| Crystal | Space group | lab value | Theory | Result |
|---|---|---|---|---|
| CsCl-type TmAu | - | a = 3.52 Å (diffraction) | r2SCAN+D3 | lattice parameter a 3.501 Å |
| pyrope (Mg3Al2Si3O12) | - | - | r2SCAN0 | highest Γ-point phonon frequency including LO-TO splitting 1103 cm^-1 |
| scheelite-type PbWO4 | I41/a | optical gap 4.3 eV (exciton peak from polarized reflectivity) | r2SCAN | theoretical direct gap Eg^dir 3.78 eV |
| TaMn2 | P63/mmc | - | revPBE | Ta spin moment 0.04 μ_B; Mn spin moment 1.08 μ_B |